* La2CrMnS6 in Fm-3m: DFT (PBEsol) density of states within about 0.2 eV of the Fermi level 0.329 states/eV per atom, spin polarisation near the Fermi level 51.56 %, largest spin moment on one atom 3.175 μB
* R8 Si in R-3: SCC-DFTB (tight binding) volume 18 Å³/atom; vs experiment: Si (Fd-3m): volume = 20.02 Å³/atom (300 K, diffraction)
* AuCrTe2 in P-3m1: r2SCAN meta-GGA (remark: not the ground state) density of states within about 0.2 eV of the Fermi level 0.342 states/eV per atom, mean Fermi velocity 5.376 10⁵ m/s, spin polarisation near the Fermi level 35.05 %, largest spin moment on one atom 3.501 μB
* Tl2InGaSe4 in I-42m: DFT (PBEsol) calculated band gap 0.3 eV
* HCdOBr in P63mc, with the lattice vectors of HCdOCl: DFT (PBE) calculated band gap 1.6 eV
* ZrTaNbVC4 in R3m, (0001) in-plane biaxial strain of +2%: r2SCAN+D3(BJ)-ATM+SOC density of states at the Fermi level 0.437 states/eV per atom
* Eu3In2O5F2 in I4/mmm: SevenNet-l3i5 (machine-learned potential) elastic constant C44 27.75 GPa, Poisson's ratio (Hill average) 0.357, longitudinal speed of sound in a polycrystal 4.653 km/s, transverse speed of sound in a polycrystal 2.197 km/s, elastic Debye temperature 292.6 K
* orthorhombic GeS in Pnma: DFT (PBEsol) hole mass (harmonic mean over directions) 0.527 m_e; vs experiment: hole mass = 2.44 m_e (orthorhombic layered, along c, 77 K, ARPES)
* Ba2FeNbO6 in P4/mmm, (110) in-plane biaxial strain of -0.8%: DFT (PBEsol) strain normal to the (110) plane 0.476 %
* Sr3HfTiO7 in I4mm, (001) in-plane biaxial strain of -1.2%: SevenNet-l3i5+D3(BJ) (machine-learned potential) energy relative to the unstrained cell 3.848 meV/atom, mean in-plane stress, positive in tension -3.794 GPa
* HfPt2SSe5, sheet, +2% uniaxial strain along a shortest lattice vector: DFT (PBE) energy relative to the unstrained cell 3.246 meV/atom, uniaxial stress, positive in tension 1.419 N/m
* Bi2P2Te3 in R-3m: DFT (PBEsol) density 7.589 g/cm³, mean distance to the nearest neighbour 2.876 Å, lattice constant a 4.098 Å, lattice constant c 38.94 Å, mean distance from the Te site to its first shell of neighbours 2.827 Å
* VMoC in P3m1, (11-20) plane strained biaxially by +1%, remaining dimensions unchanged: r2SCAN meta-GGA density of states within about 0.2 eV of the Fermi level 0.488 states/eV per atom, mean Fermi velocity 4.721 10⁵ m/s, energy relative to the unstrained cell 4.428 meV/atom, mean in-plane stress, positive in tension 6.157 GPa
* In4PAs2Sb in Pmm2, (001) in-plane biaxial strain of -1.2%: DFT (PBEsol) energy relative to the unstrained cell 1.934 meV/atom, mean in-plane stress, positive in tension -0.893 GPa
* NaS in Fm-3m, external pressure of 6 GPa: DFT-LDA density of states within about 0.2 eV of the Fermi level 1.405 states/eV per atom, mean Fermi velocity 2.669 10⁵ m/s, enthalpy relative to the P63/mmc structure 537.0 meV/atom
* NbSe2, sheet: DFT (PBE) work function 4.9 eV
* TaNb2CO2 in Cm: SevenNet-l3i5 (machine-learned potential) lowest optical phonon at the zone centre (negative if imaginary) 121.8 cm⁻¹
* CdZnTe2 in P-4m2: DFT (PBEsol) (remark: without LO-TO splitting) highest zone-center phonon frequency 173 cm-1
* PbOS in P4/nmm: PBE+D3(BJ) volume 17 Å³/atom
* Hf2SnGeO8 in Immm, external pressure of 2.5 GPa: MACE-MPA-0 (machine-learned potential) lowest optical phonon at the zone centre (negative if imaginary) 61.27 cm⁻¹
* AuCu3Sn4 in C2/m: DFT (PBE) volume 20 Å³/atom
* SnGeSe2, freestanding sheet, uniaxial Δa/a_0 = -1%, with a the shortest lattice vector: DFT-LDA (remark: doubtful: the k-points may have missed a band edge, or a crossing of bands) ionization energy 4.6 eV
* BiSb3Se3Te3 in R3m, -2.25% biaxial strain in the (001) plane, other dimensions held: rev-vdW-DF2 energy relative to the unstrained cell 11.07 meV/atom, mean in-plane stress, positive in tension -2.549 GPa
* Mn2Rh3Ni3 in P-4m2: DFT-LDA calculated band gap 0.0 eV